| compound | symmetry | system | theory | remark | result | measured |
|---|---|---|---|---|---|---|
| TbPtGe | Pnma, #62 | - | PBE | - | shear modulus 52.6 GPa; Young's modulus 138 GPa | - |
| IrOsO4 | I41md | - | r2SCAN | - | volume 10.6 Å³ per atom | - |
| Cd₂Fe₂O₅ | Ima2, #46 | - | r2SCAN+rVV10 | - | magnetic moment 0.00 μB per atom | - |
| LaTeCl | P4/nmm, #129 | - | PBE | - | magnetic moment 0.00 μB per atom | - |
| Zr₄NiPt | I422, #97 | - | r2SCAN | - | volume 19.4 Å³ per atom | - |
| CrZnSbTe | R3m, #160 | - | r2SCAN | the magnetic order is undecided | magnetic moment 0.77 μB per atom | - |
| B2 TiPd | Pm-3m | - | PBE | - | magnetic moment 0.00 μB per atom | - |
| V2MoO8 | Pmmn | - | r2SCAN+rVV10 | - | theoretical band gap 1.29 eV | - |
| Cu₂Te₃ | Immm, #71 | - | PET-MAD, harmonic (on a structure that the potential relaxed and DFT didn't) | - | lowest optical phonon at Γ (negative if imaginary) by a learned potential -19 cm⁻¹; highest phonon at Γ without the LO shift by a learned potential 171 cm⁻¹; lowest phonon among the waves that double the cell (negative if imaginary) by a learned potential -37 cm⁻¹; most imaginary phonon (negative, or 0 if there is none) by a learned potential -37 cm⁻¹; top of the phonon spectrum by a learned potential 174 cm⁻¹ | - |
| BaLaIn₄ | Pmma, #51 | - | r2SCAN | - | density 6.68 g/cm³; energy above competing phases 45 meV/atom; cohesive energy 3.21 eV/atom; states at Fermi level 0.45 per eV per atom | - |
| MnSbOF₅ | P1, #1 | - | r2SCAN+U | - | formation energy -2.47 eV per atom | - |
| LiCoSe2 | P-3m1 | - | HSE06 | - | theoretical band gap 1.06 eV | - |
| Ba₄SnTeS₄ | P2₁/m, #11 | - | r2SCAN | - | volume 33.1 Å³ per atom | - |
| full-Heusler Co₂VSi | - | - | r2SCAN | - | largest atomic moment 1.20 μB; magnetisation 0.78 T; size of the spin polarisation at Fermi level 100 %; lead of parallel spins over the best other order 99 meV per magnetic atom | - |
| phase III KNO₃ | - | - | r2SCAN+rVV10 | - | volume 14.2 Å³ per atom | volume 15.53 Å³/atom (298 K, diffraction) |
| Tl₂CuRhBr₆ | I4/m, #87 | no spin | r2SCAN+rVV10 | - | formation energy -0.66 eV per atom | - |
| Rb₄HgAs₂ | R3̄m, #166 | - | r2SCAN+rVV10 | - | formation energy -0.54 eV per atom | - |
| Rb₂CoCrS₄ | C2/m, #12 | - | r2SCAN+rVV10 | - | volume 25.7 Å³ per atom | - |
| LaAg₂Sn | Fm3̄m, #225 | - | PBE | - | volume 23.9 Å³ per atom | - |
| Co₅Ru₁₃H₂ | P3m1, #156 | - | PBEsol | the magnetic order is undecided | largest atomic moment 1.83 μB; magnetisation 0.36 T; size of the spin polarisation at Fermi level 20 %; lead of parallel spins over the best other order 0.0 meV per magnetic atom | - |
| Ca₂SbI | Pnma, #62 | - | r2SCAN | - | magnetic moment 0.00 μB per atom | - |
| Cs₂PdBrF₃ | Amm2, #38 | - | r2SCAN+rVV10 | - | volume 24.8 Å³ per atom | - |
| Li8CeC | I4/mmm | - | r2SCAN | - | volume 20.2 Å³ per atom | - |
| WOs₂Si₂ | P3̄m1, #164 | - | r2SCAN | - | formation energy 0.08 eV per atom | - |